crystal	symmetry	case	method	remark	result	experimental value
Mg2CdSn5O8	Pm	-	rev-vdW-DF2	-	length of lattice vector a 8.066 Å; unit-cell edge length b 3.653 Å; cell length c 9.816 Å; mass per unit volume 5.218 g/cm³; ⟨d_NN⟩ 2.116 Å; angle β between the conventional lattice vectors a and c 103.8 deg	-
W3MoS4Se4	Cm	+1.6% biaxial strain in the (100) plane, other dimensions held	SevenNet-l3i5+D3(BJ) (machine-learned potential)	-	strain-induced change in total energy 6.908 meV atom⁻¹; mean in-plane stress σ_∥ (positive = tensile) 3.630 GPa	-
ordered Hg0.5Zn0.5Te	R-3m	on the lattice of CdZnTe2	rSCAN	-	calculated E_g 0.00 eV	-
CsPbI3	Pm-3m	-	GGA-PBEsol	-	enthalpy of formation -1.18 eV atom⁻¹	CsPbI3 (Pnma): formation enthalpy -538.9 kJ/mol (solution calorimetry in DMSO)
YInGa2O6	R3	-	GGA-PBEsol	-	atomic volume 11.7 Å3/atom	-
Cs2AgGaCl6	P4/mmm	-	HSE	-	calculated E_g 0.00 eV	-
BaSrHfSnO6	Pmmm	-	GGA-PBE	-	atomic volume 14.4 Å3/atom	-
AgSbTeSe	R3m	-	LAK	doubtful	density of electronic states g(E) within roughly 0.2 eV on either side of the Fermi level 0.065 states/eV per atom	-
CuScSSe	Pmm2	-	r²SCAN	-	harmonic average of the effective mass of holes over crystal directions 1.165 mₑ	-
Ba2CoSe2O6Cl2	Pnnm	-1.5% uniaxial strain along [010], other dimensions held	GGA-PBEsol	-	⟨d_NN⟩ 2.011 Å; min. Co–1NN distance 2.029 Å; longest Co bond length in the first coordination shell 2.029 Å	-
Ti3AlN4	Pm-3m	-	GGA-PBEsol	-	mass per unit volume 5.148 g/cm³; ⟨d_NN⟩ 2.091 Å; length of lattice vector a 4.181 Å; avg. NN distance at the Ti site (6 neighbors) 2.091 Å	-
ScTeCl	-	two-dimensional structure, +2% biaxial strain in its plane	GGA-PBEsol	-	⟨d_NN⟩ 2.727 Å; thickness d from the bottommost to the topmost atom 3.079 Å; min. Te–1NN distance 2.808 Å; longest Te bond length in the first coordination shell 2.808 Å	-
Zr2Mn12GaSn11	P-6m2	-	GGA-PBE	-	length of lattice vector a 5.371 Å; cell length c 17.84 Å	-
FeCo2Ni	P4/mmm	-	LDA	-	magnetic moment per atom 1.59 Bohr magnetons per atom	-
RuNbO4	I-4m2	-	SevenNet-l3i5 (machine-learned potential)	-	atomic volume 12.8 Å3/atom	-
RuNbN2	I41/amd	-	GGA-PBEsol	-	density of electronic states g(E) within roughly 0.2 eV on either side of the Fermi level 0.630 states/eV per atom	-
In3Ag5O4	Cm	-	GGA-PBE	doubtful: the gap is so narrow that the bands may be crossed or inverted	calculated E_g 0.04 eV	-
Ga2CS	R3m	-	GGA-PBEsol	-	length of lattice vector a 3.504 Å; cell length c 18.35 Å; mass per unit volume 4.684 g/cm³; ⟨d_NN⟩ 2.086 Å; min. C–1NN distance 1.971 Å; longest C bond length in the first coordination shell 2.053 Å	-
ordered Sn0.5Si0.5O2	F-43m	-	LDA	-	calculated E_g 2.86 eV	-
InGaBi2	R3m	on the lattice of InGaSb2	GGA-PBEsol	-	⟨d_NN⟩ 2.699 Å; avg. NN distance at the Bi site (4 neighbors) 2.741 Å	-
VTi3Si2Ge2	Pm	-1.2% biaxial strain in the (010) plane	GGA-PBEsol	-	density of electronic states g(E) within roughly 0.2 eV on either side of the Fermi level 0.527 states/eV per atom; strain-induced change in total energy 3.498 meV atom⁻¹; mean in-plane stress σ_∥ (positive = tensile) -3.215 GPa	-
AgHgAsS3	Cc	-1.5% biaxial strain in the (001) plane	LDA	-	electron band mass 1.00 mₑ	-
Ta5NbC3N3	Imm2	-	GGA-PBE	doubtful: it includes the strain energy of another functional's geometry	enthalpy of formation -0.82 eV atom⁻¹	-
SrPbTi2O6	I4mm	-	GGA-PBE	doubtful: it includes the strain energy of another functional's geometry	enthalpy of formation -2.72 eV atom⁻¹	-
Mg2CdPAs	P3m1	+2.4% biaxial strain in the (0001) plane	SevenNet-l3i5 (machine-learned potential)	-	strain-induced change in total energy 7.745 meV atom⁻¹; mean in-plane stress σ_∥ (positive = tensile) 2.342 GPa	-
CsCu3S2	P-3m1	-	r²SCAN	-	length of lattice vector a 5.317 Å; cell length c 6.693 Å; mass per unit volume 3.929 g/cm³; ⟨d_NN⟩ 2.396 Å	-
Pb2AlTaO6	P4/mmm	-	LDA	without LO-TO splitting	ω_max(Γ) 759 1/cm	-
ordered Bi2S1.5Te1.5	R3m	-1% uniaxial strain along [1-100]	PBE+D3(BJ)	-	average lateral strain 0.338 %	-
TiSiGe	F222	-	MS2	-	calculated E_g 0.00 eV	-
hexagonal Ag2O	P-3m1	+4.5% biaxial strain in the (0001) plane, other dimensions held	PET-MAD-S 1.6 (machine-learned potential)	without LO-TO splitting	ω_max(Γ) 260 1/cm	unstrained Ag2O (Pn-3m): highest zone-centre phonon 540 cm⁻¹ (powder, 300 K, far-infrared absorption)
Sb2CO	P-6m2	at 15 GPa	GGA-PBE	-	atomic volume 14.5 Å3/atom	-
ordered In0.5Al0.5Sb	R3m	-	PET-MAD-S 1.6 (machine-learned potential)	-	atomic volume 32.1 Å3/atom	-